According to PBEsol, CaTi2SnO6 in Fm-3m has a calculated band gap Eg of 1.37 eV.
According to PET-MAD-S 1.6 (machine-learned potential), YSc2N3 in P4/mmm (+1.5% biaxial strain in the (100) plane) has a cell volume per atom of 12.8 Å³/atom.
According to LDA, ordered Ti2In0.5Al0.5N in P-6m2 (remark: doubtful: it includes the strain energy of another functional's geometry) has a ΔHf of -1.35 eV per atom.
At the PBE+D3(BJ) level, arsenic(V) fluoride in I4/m (remark: without LO-TO splitting) shows a maximum zone-center phonon frequency (no LO-TO splitting) of 733 cm-1.
At the PBE+D3(BJ) level, NaAuClI in Pmm2 shows a ΔHf of -0.82 eV per atom.
According to PBE, Ti3Ta3Al2C4 in P-3m1 has a density of electronic states g(E) within roughly 0.4 eV on either side of the Fermi level of 0.312 states/eV per atom.
At the r2SCAN level, NbTaSi in Ima2 shows a crystal density of 10.35 g cm⁻³, an average nearest-neighbour interatomic distance of 2.603 Å, an a-axis length of 5.072 Å, a cell parameter along the b axis of 6.184 Å, a unit cell dimension c of 6.181 Å and an avg. NN distance at the Nb site (15 neighbors) of 3.024 Å.
According to LDA, ordered In0.25Ga0.5Al0.25As in Cm has a cell volume per atom of 23.5 Å³/atom.
At the PBEsol level, ordered CaZr0.5Hf0.5O3 in Fm-3m shows a calculated band gap Eg of 3.49 eV.
According to PBEsol, Pd6GeSi2 in P-6 (remark: doubtful: the k-mesh, or the interpolation on it, may be too coarse) has a density of electronic states g(E) within roughly 0.2 eV on either side of the Fermi level of 0.213 states/eV per atom.
According to PBE, zinc(II) oxide in P42/mnm (biaxially strained by +0.5% in the (001) plane) has an out-of-plane strain normal to (001) of -0.486 %.
At the vdW-DF level, NbZrN2 in P3m1 (shear strain of +1.5% between the [0001] and [1-100] directions) shows a density of electronic states g(E) within roughly 0.2 eV on either side of the Fermi level of 0.738 states/eV per atom, a mean Fermi velocity ⟨vF⟩ of 2.770 10⁵ m/s, a strain energy per atom of 0.384 meV atom⁻¹ and a tangential stress of 0.575 GPa.
At the PBE+U level, RbV3O6F in R-3 shows a cell volume per atom of 12.1 Å³/atom.
According to r2SCAN, Ta3VO10 in Pm (biaxially strained by -0.75% in the (100) plane) has a strain energy per atom of 2.102 meV atom⁻¹ and an average in-plane stress (σxx + σyy)/2 (tensile > 0) of -3.376 GPa.
At the PBE level, Al5N2PAs2 in R3m (ε_[0001] = -1.6%, uniaxial) shows an a-axis length of 3.657 Å, a unit cell dimension c of 44.72 Å, a crystal density of 3.307 g cm⁻³, an average nearest-neighbour interatomic distance of 2.133 Å, a shortest As–neighbor distance in the first coordination shell of 2.347 Å and a maximum distance from As to its first-shell neighbors of 2.424 Å.
At the SevenNet-l3i5 (machine-learned potential) level, Hg3Zn2S3Se2 in R3m shows an incompressibility of 52 GPa.
At the PBEsol level, TiCrC2 in R-3m shows an a-axis length of 2.929 Å, a unit cell dimension c of 14.42 Å, a crystal density of 5.758 g cm⁻³, an average nearest-neighbour interatomic distance of 2.057 Å, a shortest C–neighbor distance in the first coordination shell of 2.038 Å and a maximum distance from C to its first-shell neighbors of 2.113 Å.
At the LDA level, NaLaTe2 in R-3m shows a calculated minimum direct energy gap of 1.945 eV.
At the PBE level, ordered InAs0.5Sb0.5 in R-3m (biaxially strained by +1% in the (10-10) plane) shows a cell volume per atom of 26.7 Å³/atom.
According to PBE, ideal β-cristobalite GeO2 in Fd-3m (remark: doubtful) has a cell volume per atom of 21.3 Å³/atom. In the lab, GeO2 (P42/mnm) shows a volume of 9.20 Å³/atom (diffraction).
At the rigid-ion Morse (force field) level, lithium calcium germanate in I-42m (biaxially strained by -1% in the (001) plane) shows a strain energy per atom of 1.377 meV atom⁻¹ and an average in-plane stress (σxx + σyy)/2 (tensile > 0) of -1.975 GPa.
According to PBEsol, SnSi2O6 in C2/c (biaxially strained by -1% in the (100) plane) (remark: without LO-TO splitting) has a maximum zone-center phonon frequency (no LO-TO splitting) of 1111 cm-1.
According to PET-OMAD-S (machine-learned potential), ordered In0.75Al0.25N in Pm (biaxially strained by -1.5% in the (001) plane) has a cell volume per atom of 13.9 Å³/atom.
At the SCAN level, Sm2TiAlO6 in P4/mmm shows a density of electronic states g(E) within roughly 0.2 eV on either side of the Fermi level of 0.859 states/eV per atom, a spin polarisation in the vicinity of the Fermi level of 98.10 % and a maximum local spin moment of 5.296 μB.